Simulation summary

compound  space group  case  method  remark  calculated band gap [eV]  experiment
Ba4AlGa3Si4H4  P3m1, #156  on the lattice of Sr4AlGa3Si4H4  DFT-HSE06  -  0.9  -
Ti3MoSi4  Pm, #6  -  SCAN  -  0.0  -
AgScO2  R-3m, #166  on the lattice of AgInO2  HSEsol  -  3.3  unstrained AgScO2 (R-3m): optical gap = 3.8 eV (powder, diffuse reflectance)
CsLiSnN2  P-4m2, #115  +1% biaxial strain in the (001) plane  PBEsol+D3(BJ)  -  0.5  -
Mo2SeTe3  P3m1, #156  +2% uniaxial strain along [0001]  HSE06@PBE  -  1.1  -
Ba3Ti2SnO9  Cmmm  +2.4% uniaxial strain along [100]  r²SCAN+D3(BJ)-ATM  -  2.6  -
Pb2HfSnO6  Pmm2  -  DFT-HSE06  -  3.5  -
Cu2InGaSe4  I-4, #82  +4.5% uniaxial strain along [001], other dimensions held  vdW-DF  -  0.0  -
Cd4ZnTe5  Imm2, #44  -4.5% biaxial strain in the (001) plane  HSE06@PBE  -  1.3  Cd0.8Zn0.2Te (alloy, F-43m): optical gap = 1.57 eV (300 K, transmission cut-on energy, optical transmission)
PtAuCu2Zn4  Pmmm  -  revPBE  -  0.0  -
Zn2SeTe  R3m, #160  -  RPBE  -  0.8  ZnSe0.5Te0.5 (alloy, F-43m): band gap = 2.12 eV
HfSnSSe3  P3m1, #156  -1.5% biaxial strain in the (0001) plane  GW (G₀W₀@PBE)  -  0.8  -
SrNi2Ge2  I4/mmm, #139  +2% uniaxial strain along [001]  DFT (LDA)  -  0.0  unstrained SrNi2Ge2 (ThCr2Si2 type, I4/mmm): band gap = 0 eV (a metal, no gap)
Ta3W2Pt5  P4/mmm, #123  -  DFT-PBE  -  0.0  -
iron trichloride  -  atomically thin sheet  revPBE  not the ground state  0.6  -
Y2InGaS6  P-6m2, #187  at 6 GPa  DFT-r2SCAN  -  0.9  -
MgZnO2  P3m1, #156  +0.5% biaxial strain in the (0001) plane  PW91  -  1.7  Mg0.5Zn0.5O (alloy): band gap = 4.5 eV (film)
NbTiAlC  P-3m1, #164  -  DFT-PBEsol  -  0.0  -
Sc3InAl2N6  P4mm, #99  -  AM05  -  0.4  -
Fe5Si3  P63/mcm  -3.6% biaxial strain in the (0001) plane, other dimensions held  DFT (LDA)  -  0.0  unstrained Fe5Si3 (P63/mcm): band gap = 0 eV (metallic, no gap)
3C-carborundum  F-43m, #216  +3% biaxial strain in the (111) plane, other dimensions held  GW (G₀W₀@PBE)  -  2.1  unstrained SiC (3C, F-43m): band gap = 2.2 eV (298 K)
Ag3AuCu2Sn2  Amm2, #38  at 5 GPa  PBE+D3  -  0.0  -
CdMgSSe  Pmm2, #25  -  r²SCANh  -  2.7  -
GaBP2  R3m  on the lattice of AlBP2  DFT-PBEsol  -  0.2  -
rock salt gallium mononitride  Fm-3m, #225  +1.6% uniaxial strain along [111], other dimensions held  HSE06@PBE  -  1.3  unstrained GaN (wurtzite, P63mc): band gap = 3.4 eV (optical)
Ag2PbGeTe4  Ama2, #40  -0.8% biaxial strain in the (001) plane  DFT-r2SCAN  -  0.8  -
hafnium titanate  R-3m, #166  -  GW (G₀W₀@PBE)  -  2.9  HfTiO4 (orthorhombic, Pbcn): optical gap = 3.42 eV (nanostructure, nanocrystalline sputtered film, allowed indirect transition, optical transmission)
defect chalcopyrite mercury gallium sulfide  -  +2% uniaxial strain along [001], other dimensions held  DFT-PBE  -  1.5  unstrained HgGa2S4 (I-4): band gap = 2.84 eV
ScHgInC2  P-4m2, #115  -  optB88-vdW  -  0.0  -
Au2Ag3In3  Pmm2, #25  -4.5% uniaxial strain along [100]  DFT-PBEsol  -  0.0  -
InGa3O6  Cm, #8  -2% uniaxial strain along [001]  revPBE+D3(BJ)  -  1.3  (In0.25Ga0.75)2O3 (alloy): band gap = 4.55 eV (PLD film)
LaSc3N4  Pm-3m  Imma order with 50% unlike pairs  DFT-PBEsol  -  0.0  -